DFT results

Crystal, Symmetry, Functional, Result, experimental value
Be₂B₃P₇O₂₄, "C222, no. 21", r2SCAN+rVV10, theoretical least direct gap 7.08 eV, -
YGaGe, "P6̄m2, no. 187", DFT-r2SCAN, formation energy -0.69 eV/atom, -
Sr₂PbO₄ (strontium orthoplumbate), "Pbam, no. 55", DFT-HSE06, theoretical least direct gap 2.94 eV; density 6.81 g/cm³; energy above competing phases -36 meV/atom, "optical gap = 1.75 eV (roughly, at room temperature, by diffuse reflectance, on a powder)"
diindium pentatelluride(I), -, DFT-HSE06, theoretical band gap 1.36 eV, -
LuCuS₂, "P3m1, no. 156", DD-r2SCANH with spin-orbit coupling, theoretical band gap 2.48 eV, -
Na₂Ti₂OTe₂, "I4/mmm, no. 139", r2SCAN+rVV10, volume 20.4 Å³/atom, -
Tl₂InI₃, "Cmmm, no. 65", r2SCAN+rVV10, net magnetic moment 0.00 μB/atom, -
LiTcAs, "P4/nmm, no. 129", DFT-r2SCAN, density 6.02 g/cm³; cohesive energy 4.03 eV/atom; states at Fermi level 0.416 per eV per atom, -
Ba₃Pt₂Bi₃, "Cm, no. 8", DFT-r2SCAN, volume 35.1 Å³/atom, -
NaNbO3, R3c, r2SCAN+rVV10, change of the mean refractive index with pressure 6.11 10⁻³ per GPa; largest stress-optic coefficient 48 per TPa; largest acousto-optic figure of merit for longitudinal sound 10.88 10⁻¹⁵ s³/kg; largest Brillouin figure n⁷p²/ρv 886.2 10⁻⁹ m² s/kg, -
SrAgSb, "P6₃/mmc, no. 194", DFT-r2SCAN, formation energy -0.88 eV/atom, -
PdBe₄Zn, "F4̄3m, no. 216", "a learned potential, on a structure that the potential relaxed and DFT didn't", "volume by a learned potential, on a structure that it relaxed and DFT didn't 9.65 Å³ per atom; formation energy by a learned potential, on a structure that it relaxed and DFT didn't -0.322 eV per atom; energy above rivals by a learned potential, on a structure that it relaxed and DFT didn't -3 meV per atom", -